Li₂HgSnTe₄ (I4̄) (temperature: 300, doping: 20) was studied in a constant relaxation time in r2SCAN with spin-orbit coupling, where its constant-relaxation-time thermoelectric power for 10²⁰ electrons/cm³ at room temperature equals -133 uV/K and its Seebeck coefficient at room temperature and a hole concentration of 10²⁰ cm⁻³ in the constant relaxation time approximation equals 126 uV/K.
Lu2In3Sn3 (R-3m) was studied in r2SCAN+rVV10, where its width of the photon-energy range with indefinite permittivity equals 0.00 eV, its CIELAB chroma C*_ab equals 3, its L* value equals 88, its a* equals 2, its b* color value (+ yellow, − blue) equals 3 and its minimum plasma energy over polarizations equals 6.76 eV.
alumotantite (AlTaO₄) (temperature: 300) was studied in DFT (r2SCAN), where its lattice thermal conductivity along the c axis at room temperature (BTE, r2SCAN) equals 12.50 W/mK. Experimentally, AlTaO4 (C2/m) has a thermal conductivity of 3.9 W/(m K) (polycrystal, 94.5% dense, 298 K, laser flash with DSC heat capacity).
Ti3PdC2 (P63/mmc) was studied in DFT (r2SCAN), where its mass density equals 6.24 g cm⁻³, its formation energy ΔE_cp relative to the most competing phases equals 25 meV per atom, its atomisation energy per atom equals 6.42 eV/atom and its density of states at the Fermi level equals 0.76 per eV per atom.
K2CuVSe4 (Fddd) was studied in DFT (r2SCAN), where its average electron effective mass equals 2.36 m_e.
Within DFT (r2SCAN), the (101̄1) facet of LiMgAlH₆ (P321) is found to have a γ_surf of 0.63 J/m2.
Ba2Ge5Si (Amm2) was studied in r2SCAN+rVV10, where its E_f equals -0.38 eV/atom.
Within r2SCAN with the coupling to phonons, Rh₂Be (I4/mmm) is found to have an electronic heat capacity coefficient γ_el (r2SCAN functional) of 11.22 mJ/(mol K²).
Within r2SCAN+rVV10, KNa₂Bi₃ (P4/mmm) is found to have a spectral width of the transparent region above the lowest plasmon frequency of 0.24 eV, a width of the photon-energy range with indefinite permittivity of 2.23 eV, a CIELAB chroma C*_ab of 1, a L* value of 88, an a* of 0.00 and a b* color value (+ yellow, − blue) of -1.
HBO₂ (P2₁) was studied in r2SCAN+rVV10, where its E_f equals -2.01 eV/atom. Experimentally, HBO2 (phase not stated) has a formation enthalpy of -789 kJ/mol (298 K).
ZnAs2 (P21/c) was studied in r2SCAN+rVV10, where its cell volume per atom equals 22.9 Å³/atom. In the lab, it shows a volume of 23.29 Å³/atom (diffraction).
Lu3In2Ga7O18 (Cm) was studied in DFT (r2SCAN), where its cell volume per atom equals 12.3 Å³/atom.
LiBaCoH₆ (R3m) was studied in DFT (r2SCAN) (remark: without LO-TO splitting), where its highest Γ-point phonon frequency equals 1840 cm^-1.
TlAgTe (Pnma) was studied in r2SCAN, of the electrons alone, where its n_max − n_min equals 0.328 and its refractive index n equals 3.914.
HoRh₃O₆ (C2/m) was studied in DFT (r2SCAN), where its mass density equals 7.72 g cm⁻³.
PbBi₂Po₄ (R3̄m) was studied in optB86b-vdW, where its E_f equals -0.18 eV/atom.